triclinic MnBiVO5 in No. 1
functional: HSE06
calculated maximum bandgap in the neighbourhood of the Fermi energy: 3.425 eV
calculated highest occupied to lowest unoccupied eigenvalue gap: 3.425 eV
largest local spin magnetic moment μ_spin: 4.381 Bohr magnetons
measured: MnBiVO5 (P-1): band gap = 1.8 eV (powder, diffuse reflectance)

tetragonal TaAs in No. 109
functional: r2SCAN0
remark: doubtful
calculated maximum bandgap in the neighbourhood of the Fermi energy: 0.499 eV
calculated highest occupied to lowest unoccupied eigenvalue gap: 0.499 eV

2H delafossite CuAlO2
functional: DD-RSH-CAM
calculated maximum bandgap in the neighbourhood of the Fermi energy: 4.355 eV
calculated highest occupied to lowest unoccupied eigenvalue gap: 4.355 eV

zinc-blende CdSe in No. 216, Pt_Cd center, sublattice concentration 1/16
functional: HSE06
remark: doubtful: a missing or small moment may come from starting with too little spin, or none
calculated maximum bandgap in the neighbourhood of the Fermi energy: 0.741 eV
calculated highest occupied to lowest unoccupied eigenvalue gap: 0.000 eV
measured: undoped CdSe (zincblende, F-43m): band gap = 1.67 eV

Ba2TiSnO6 in Amm2, Sr substituting for Ba, 1 in 6
functional: DD-RSH-CAM
calculated maximum bandgap in the neighbourhood of the Fermi energy: 5.117 eV
calculated highest occupied to lowest unoccupied eigenvalue gap: 5.117 eV

rhombohedral Sn3PO4F3 in No. 146, As_P center, sublattice concentration 1/4
functional: HSE06
calculated maximum bandgap in the neighbourhood of the Fermi energy: 4.878 eV
calculated highest occupied to lowest unoccupied eigenvalue gap: 4.878 eV
measured: undoped Sn3PO4F3 (R3): band gap = 4.31 eV (powder, 295 K, diffuse reflectance)

monoclinic AcHO2 in No. 4, Lu_Ac center, sublattice concentration 1/8
functional: HISS
calculated maximum bandgap in the neighbourhood of the Fermi energy: 5.675 eV
calculated highest occupied to lowest unoccupied eigenvalue gap: 5.675 eV

monoclinic Sb2AsS2 in No. 12, Co_As center, sublattice concentration 1/6
functional: HSEsol
calculated maximum bandgap in the neighbourhood of the Fermi energy: 0.537 eV
calculated highest occupied to lowest unoccupied eigenvalue gap: 0.537 eV

Hf2PtS3Se3, sheet
functional: HISS
calculated maximum bandgap in the neighbourhood of the Fermi energy: 2.070 eV
calculated highest occupied to lowest unoccupied eigenvalue gap: 2.070 eV

Mg2Ga2S2Se3, Cl_S center in a sheet, 12.5% Cl-doped
functional: r2SCAN
calculated maximum bandgap in the neighbourhood of the Fermi energy: 1.080 eV
calculated highest occupied to lowest unoccupied eigenvalue gap: 0.000 eV

trigonal KNiAu3C6N6 in No. 149, neutral V_C center, 34 atoms/cell
functional: DD-r2SCANH
calculated maximum bandgap in the neighbourhood of the Fermi energy: 3.624 eV
calculated highest occupied to lowest unoccupied eigenvalue gap: 3.624 eV
M_tot per cell: 6 Bohr magnetons
largest local spin magnetic moment μ_spin: 1.768 Bohr magnetons

Mo2VSe5Te, W_Mo center (next to 4 Se and 2 Te) in a sheet, sublattice concentration 1/6
functional: PBEsol
remark: doubtful: the moment doesn't fit the electron count, so bands are partly filled on this k-mesh
calculated maximum bandgap in the neighbourhood of the Fermi energy: 0.659 eV
calculated highest occupied to lowest unoccupied eigenvalue gap: 0.018 eV

KClF6 in R-3
functional: r2SCAN0
calculated maximum bandgap in the neighbourhood of the Fermi energy: 5.321 eV
calculated highest occupied to lowest unoccupied eigenvalue gap: 5.321 eV

monoclinic Ba2ZnO3 in No. 15, Au_Zn center, sublattice concentration 1/4
functional: HSE06
calculated maximum bandgap in the neighbourhood of the Fermi energy: 2.345 eV
calculated highest occupied to lowest unoccupied eigenvalue gap: 1.621 eV
M_tot per cell: 1 Bohr magnetons
largest local spin magnetic moment μ_spin: 0.362 Bohr magnetons

AgSe2NbO7 in Cmcm, Te substituting for Se, 1 in 8
functional: r2SCAN+rVV10
calculated maximum bandgap in the neighbourhood of the Fermi energy: 1.795 eV
calculated highest occupied to lowest unoccupied eigenvalue gap: 1.795 eV
measured: undoped AgSe2NbO7 (Cmcm): band gap = 3.12 eV (powder, 295 K, diffuse reflectance)

hexagonal ordered InSe0.5S0.5 in No. 186, Al_In center (site 1 of 4), sublattice concentration 1/24
functional: r2SCAN+D3(BJ)
calculated maximum bandgap in the neighbourhood of the Fermi energy: 1.100 eV
calculated highest occupied to lowest unoccupied eigenvalue gap: 1.100 eV